Calculated properties

HSE06 run on CuAlSe2 (space group Pmc21) finished: calculated least direct gap = 2.08 eV, calculated band gap with spin-orbit coupling = 2.05 eV [expt.: CuAlSe2 (I-42d): band gap 2.74 eV (single crystal, 77 K, photoreflectance A exciton); CuAlSe2 (I-42d): band gap 2.67 eV (295 K)]
r2SCAN+rVV10 run on tetragonal Sc3BC3 (space group P4/mmm) finished: energy of formation = -0.7 eV per atom
r2SCAN run on monoclinic Nd7Sc8ThO24(001) (space group Pm) finished: surface energy = 1.3 J/m²
r2SCAN run on monoclinic Fe5SiN6 (space group C2) finished: density = 5.06 g/cm³, energy above competing phases = 27 meV/atom, cohesive energy = 5.07 eV/atom, states at Fermi level = 0.07 per eV per atom
HSE06 run on orthorhombic HgSO4 (space group Pmn21) finished: calculated band gap = 3.2 eV [expt.: band gap 4.13 eV (298 K, UV-Vis-NIR transmittance)]
r2SCAN run on orthorhombic ZrIrAs (space group Pnma), interstitial H atom (H_i) (remark: in a cell of 24 atoms) finished: binding energy of one added H atom = -0.71 eV, volume that one added H atom takes up = 2.9 Å³
r2SCAN run on CaNiPt4 (space group P-6m2), (10-10) surface finished: adsorption energy of whole H2O in r2SCAN = -0.91 eV
HSE06 run on orthorhombic LiAgF4 (space group Cmc21) finished: calculated band gap = 3.4 eV
r2SCAN run on monoclinic MgHf4Nb6Sn4C8 (space group P2/m) finished: bulk modulus = 138 GPa
r2SCAN run on orthorhombic Ca2NiSi3 (space group Fmmm) finished: calculated band gap = 0.0 eV
r2SCAN run on orthorhombic CuTiRuO6 (space group Cmmm) finished: largest atomic moment = 0.71 μB, magnetisation = 0.00 T, size of the spin polarisation at Fermi level = 0.00 %, lead of parallel spins over the best other order = -19 meV per magnetic atom
PBEsol run on monoclinic Pd3Cu21Ag2Au10 (space group C2/m) finished: volume = 14 Å³ per atom